formula	symmetry	functional	volume [A^3/atom]	experimental value
tetragonal Sc2FeAu	P4/mmm, #123	DFT-r2SCAN	18	-
double perovskite barium nickel tungstate	-	r2SCAN+U	13	volume = 13.11 Å³/atom (diffraction)
trigonal ScTiIrO6	P-31c, #163	DFT-r2SCAN	11	-
Cu3Mg3(AsO4)4	P21/c	DFT-r2SCAN	12	-